1. monoclinic Cu5Si2S7 [Cc]: r2SCAN meta-GGA formation energy per atom -0.54 eV/atom
2. Zn4Ga7O4N7HF [Pmn21]: HSE06+D3 formation energy per atom -1.05 eV/atom
3. rhombohedral Co3LiGeO8 [R-3m]: r2SCAN meta-GGA formation energy per atom -1.44 eV/atom
4. monoclinic PdMo2 [C2/m]: r2SCAN meta-GGA formation energy per atom 0.05 eV/atom
5. rhombohedral Hf2CCl2 [R-3m]: rev-vdW-DF2 formation energy per atom -1.60 eV/atom
6. hexagonal Ag2Li7As3 [P63/m]: r2SCAN+rVV10 formation energy per atom -0.62 eV/atom
7. monoclinic W8HgCu6CaO32 [C2]: r2SCAN+U formation energy per atom -1.84 eV/atom
8. monoclinic Cu3Ga3Al2N2H6Se9 [C2]: rev-vdW-DF2 formation energy per atom -0.51 eV/atom
9. tetragonal AuCsO [I4/mmm]: r2SCAN meta-GGA formation energy per atom -0.95 eV/atom
10. cubic Ti6Sc2N7 [Fm-3m]: r2SCAN meta-GGA formation energy per atom -1.91 eV/atom
11. monoclinic SnAs2O7 [P21]: r2SCAN meta-GGA formation energy per atom -1.45 eV/atom
12. L12 AlFe3: r2SCAN meta-GGA formation energy per atom -0.18 eV/atom; vs measured: AlFe3 (Fm-3m): formation enthalpy = -78 kJ/mol, or -0.202 eV/atom (assessed experimental data)